First-principles data

Q: What does DFT (r2SCAN) give for tetragonal Li3Rh2In3 (I-42d)?
A: The volumetric mass density is 7.27 g cm⁻³, the cohesion energy is 3.31 eV/atom and the density of states at the Fermi energy is 0.42 per eV per atom.

Q: What does DFT (r2SCAN) give for hexagonal Sc2AgAl3 (P-6m2)?
A: The formation energy from the elements is -0.43 eV/atom.

Q: What does DFT (r2SCAN) give for β′-lithium nickel phosphate?
A: The total magnetic moment per atom is 0.00 Bohr magnetons per atom.

Q: What does r2SCAN+U give for tetragonal CsMnCl4 (P4/mbm)?
A: The total magnetic moment per atom is 0.00 Bohr magnetons per atom.

Q: What does G0W0 with spin-orbit coupling give for witherite (barium carbonate) (Pnma)?
A: The calculated electronic band gap is 7.77 eV.

Task: estimate the r2SCAN+U with independent particles and HSE06's gap result for Ni7O8 (Fm-3m) (gap: HSE06, wavelength: 589, thickness: 500).
Answer: ε∞ (IPA) 5.49

Experimentally, Na2BeF4 (P21/c) has a volume of 12.51 Å³/atom (diffraction).
Task: estimate the DFT-PBE result for Na2BeF4 (Fddd).
Answer: volume 12.6 A^3/atom

Q: What does r2SCAN+rVV10 give for rhombohedral Tl2Ni3F8 (R-3m)?
A: The volumetric mass density is 6.02 g cm⁻³, the decomposition energy (negative if stable) is 69 meV/atom and the cohesion energy is 4.16 eV/atom.

Q: What does DFT-PBE give for tetragonal MoRe4Al5 (P4/n)?
A: The volume is 14.6 A^3/atom.

Q: What does r2SCAN+rVV10 give for trigonal Si4BiAs5 (P-3m1)?
A: The formation energy from the elements is -0.04 eV/atom.

Task: estimate the r2SCAN+rVV10 result for trigonal Hf3Te4S2 (P3m1).
Answer: volume 27.9 A^3/atom

As measured, BaSrMo2O8 (alloy, I41/a) has a band gap of 4.71 eV (nanostructure, UV-visible absorption).
Task: estimate the hybrid DFT (HSE06) result for tetragonal BaSrMo2O8 (I-4).
Answer: calculated electronic band gap 5.54 eV

Q: What does r2SCAN+rVV10 give for RaAg2SnTe4 (Ama2)?
A: The volume is 35.4 A^3/atom.

As measured, CsI (Pm-3m) has a volume of 47.62 Å³/atom (diffraction).
Q: What does DFT-PBE give for hexagonal caesium iodide (P63/mmc)?
A: The volume is 74.8 A^3/atom.

Task: estimate the r2SCAN+rVV10 result for cubic strontium hydroxide bromide (P213).
Answer: volumetric mass density 3.98 g cm⁻³, decomposition energy (negative if stable) 12 meV/atom and cohesion energy 4.36 eV/atom

Q: What does r2SCAN+U give for monoclinic MnPdF4 (P2/c)?
A: The calculated smallest valence-to-conduction band separation at the same k-point is 1.33 eV.

Q: What does DFT (r2SCAN) give for MoMnCo21B6 (F-43m)?
A: The volumetric mass density is 8.56 g cm⁻³, the decomposition energy (negative if stable) is 35 meV/atom, the cohesion energy is 5.13 eV/atom and the density of states at the Fermi energy is 0.69 per eV per atom.

Task: estimate the DFT (r2SCAN) result for tetragonal BaLa2FeS5 (I4/mcm).
Answer: calculated smallest valence-to-conduction band separation at the same k-point 0.22 eV

In the lab, Tl3TaS4 (I-43m) shows a band gap of 2.6 eV.
Task: estimate the hybrid DFT (HSE06) result for tetragonal Tl3TaS4 (I-42d).
Answer: calculated electronic band gap 3.07 eV

Q: What does r2SCAN+rVV10 give for monoclinic VOF2·H2O (Cm)?
A: The formation energy from the elements is -2.16 eV/atom.

In the lab, Ag2HgI4 (I-4) shows a band gap of 2.45 eV (nanostructure, diffuse reflectance).
Q: What does hybrid DFT (HSE06) give for tetragonal silver mercuric iodide (P-42m)?
A: The calculated electronic band gap is 2.03 eV.

As measured, Na2SiO3 (Cmc21) has a density of 2.61 g/cm³ (orthorhombic, 293 K).
Task: estimate the hybrid DFT (HSE06) result for orthorhombic disodium metasilicate (Cmc21).
Answer: calculated smallest valence-to-conduction band separation at the same k-point 5.99 eV, volumetric mass density 2.62 g cm⁻³ and decomposition energy (negative if stable) -46 meV/atom

Task: estimate the a learned potential, which relaxed it where DFT didn't result for trigonal La2H3S (P-3m1).
Answer: equilibrium volume predicted by a machine-learned interatomic potential 15.34 A^3/atom, formation energy E_f from a purely MLIP-based relaxation -1.217 eV/atom and energy above hull after MLIP-only relaxation 51 meV/atom

Q: What does DFT (r2SCAN) give for tetragonal lithium yttrium tetrafluoride (I41/a) (species: H2O)?
A: The energy released on H2O uptake is 0.64 eV per molecule and the H2O uptake by weight in the first reaction step is 0.0 %.

Task: estimate the r2SCAN+rVV10 result for rhombohedral Ba7O2H7Cl3 (R3m).
Answer: volumetric mass density 4.24 g cm⁻³, decomposition energy (negative if stable) 51 meV/atom and cohesion energy 3.85 eV/atom

Q: What does DD-r2SCANH with spin-orbit coupling give for orthorhombic Cs2SrBr2Cl2 (I212121)?
A: The excess of the smallest direct bandgap over the fundamental bandgap at the DD-r2SCANH level is 0.06 eV.

Q: What does hybrid DFT (HSE06) give for tetragonal MgSiPoTe4 (I-4)?
A: The calculated smallest valence-to-conduction band separation at the same k-point is 1.87 eV.

Task: estimate the r2SCAN+U result for orthorhombic TiVF7 (Imma).
Answer: volume 14.7 A^3/atom

Q: What does DFT (r2SCAN) give for triclinic Pr2NiGaO6 (P-1) (remark: 4f moments left out)?
A: The site magnetic moment (max.) is 1.36 μB, the saturation magnetic polarisation Js is 0.00 T and the energy change from FM to the most stable non-FM ordering is -20.8 meV per magnetic atom.

When Sr2TiO4 (I4/mmm) is measured, the formation enthalpy is -2287.4 kJ/mol (298 K).
Task: estimate the r2SCANh result for Ruddlesden-Popper Sr2TiO4 (I4/mmm).
Answer: formation energy from the elements -3.36 eV/atom

Q: What does a study of an altermagnet's splitting in HSE06 (with r2SCAN+rVV10's k-mesh correction) give for Mn2SeS (P-6m2)?
A: The mean AM spin splitting at the HSE06 level is 0.330 eV.

Q: What does DFT (r2SCAN) give for orthorhombic Na2TlGdO4 (Fmmm)?
A: The formation energy from the elements is -2.05 eV/atom.